Calculated properties

formula; space group; case; theory; remark; result; observed
FeSi (iron monosilicide); Pm3̄m, No. 221; +3% biaxial strain in the (001) plane, other dimensions held; HISS; -; calculated band-gap energy 0.00 eV; "FeSi (cubic): band gap = 0.06 eV (approximate, at or below 100 K; gap disappears on warming)"
MgPbSe₂; Pmn2₁, No. 31; -; hybrid DFT (HSE06); -; calculated band-gap energy 1.62 eV; -
ScCu₂GaO₄; P3̄m1, No. 164; at 4 GPa; DD-RSH-CAM; -; calculated band-gap energy 3.30 eV; -
Ti2PtPdIn2; P-6m2; -; hybrid DFT (HSE06); -; E_f -0.62 eV/atom; -
Sr₃AsBi; Pmmn, No. 59; -; GW (G₀W₀@r²SCAN); -; calculated band-gap energy 1.39 eV; -
CdSnGeZnO₄; Pm, No. 6; +4.5% shear strain between [010] and [001]; DFT (PBEsol); -; lowest optical phonon frequency at Γ (imaginary shown as negative) 62.04 cm^-1; -
Ga₄AlP₃As₂; R3m, No. 160; -3% biaxial strain in the (10-10) plane; hybrid DFT (HSE06); -; calculated band-gap energy 1.65 eV; -
Pb₂MgSSe₂; Imm2, No. 44; +1.5% uniaxial strain along [100]; M11; -; calculated band-gap energy 5.41 eV; -
In6SbAs5; Cm; -; DFT (r2SCAN); -; calculated band-gap energy 0.00 eV; -
Si₆GeC₅; P31m, No. 157; +4.5% shear strain between [1-100] and [0001]; B1WC; -; calculated band-gap energy 2.26 eV; -
BeZn₄Se₃Te₂; Imm2, No. 44; -1.5% uniaxial strain along [010], other dimensions held; RS-DDH; -; calculated band-gap energy 2.37 eV; -
Mg₂CdZnO₄; P4mm, No. 99; -; DFT (PBEsol); -; Debye temperature (elastic) 526.8 K; -
LaPd₂Ag₃; P6/mmm, No. 191; -; OFR2; -; V/N 19.3 Å³/atom; -
AlB3P2Sb2; Cmm2; at 6 GPa; DFT (PBEsol); -; N(E) within ~0.2 eV of E_F 0.074 states/eV per atom; -
Ta₂VCo₂Cu; C2/m, No. 12; -; DFT (r2SCAN); -; average of the 12 shortest interatomic distances from the Cu site 2.621 angstrom; -
HfZrO4; P-4m2; 1 + 1 superlattice; PBE0; -; calculated band-gap energy 6.71 eV; -
chalcopyrite CdGeP2; I-42d; -1% biaxial strain in the (001) plane; DFT-LDA; -; calculated minimum direct band gap 0.905 eV; unstrained CdGeP2 (I-42d): band gap = 1.8 eV
perovskite strontium ferrate(IV); -; +3% uniaxial strain along [001]; hybrid DFT (HSE06); -; lowest optical phonon frequency at Γ (imaginary shown as negative) 149.0 cm^-1; -
CaYPt2; Fm-3m; -; HSE12s+SOC; -; "N(E) within ~0.2 eV of E_F 0.388 states/eV per atom; average Fermi velocity 8.523 10⁵ m/s"; -
Mg₂Cd₃ZnS₆; C222, No. 21; -; PET-OMAD-S (machine-learned potential); -; V/N 23.0 Å³/atom; -
V₂CP₂; C2/m, No. 12; -; DFT-LDA; -; N(E) within ~0.4 eV of E_F 0.424 states/eV per atom; -
RuO₄ (ruthenium tetraoxide); C2/c, No. 15; -; DD-PBE0; -; calculated minimum direct band gap 5.598 eV; -
Mg6PtIn2; P-62m; -; MS1; -; V/N 21.2 Å³/atom; -
CsNa2TlCl4; P2/m; -; hybrid DFT (HSE06); -; compression modulus 19 GPa; -
RbSnGaF6; P1; -; DFT (r2SCAN); doubtful; "polycrystalline shear wave velocity 1.775 km s⁻¹; Debye temperature (elastic) 231.8 K"; -
Nb₄Mn; I4/m, No. 87; +3% biaxial strain in the (001) plane, other dimensions held; DFT (r2SCAN); without LO-TO splitting; ω_max(Γ) 226 cm^-1; -
ZnP2Te; R3m; -; HSE06+D3(BJ); -; calculated band-gap energy 0.39 eV; -
HfZrTiSe₆; P312, No. 149; at 2 GPa; HSE06+D3(BJ); doubtful: the gap is so narrow that the bands may be crossed or inverted; calculated minimum direct band gap 1.034 eV; -
La3SnO; Pm-3m; -1.6% biaxial strain in the (001) plane; WC; -; N(E) within ~0.2 eV of E_F 1.005 states/eV per atom; -
ZrTiS₆; Pm, No. 6; +5.4% shear strain between [010] and [001]; HSE06+D3(BJ); -; calculated band-gap energy 1.40 eV; -
Ta₂Ag; P4/nmm, No. 129; -; hybrid DFT (HSE06); -; "elastic constant C33 227.5 GPa; elastic constant C44 70.60 GPa; ν_VRH 0.331; longitudinal wave velocity of the polycrystalline aggregate 4.231 km s⁻¹; polycrystalline shear wave velocity 2.128 km s⁻¹; Debye temperature (elastic) 272.4 K"; -
SrAgPdGe₂; I4̄m2, No. 119; -; DFT (PBEsol); -; electron-phonon resistivity at 300 K 19.8 μΩ-cm; -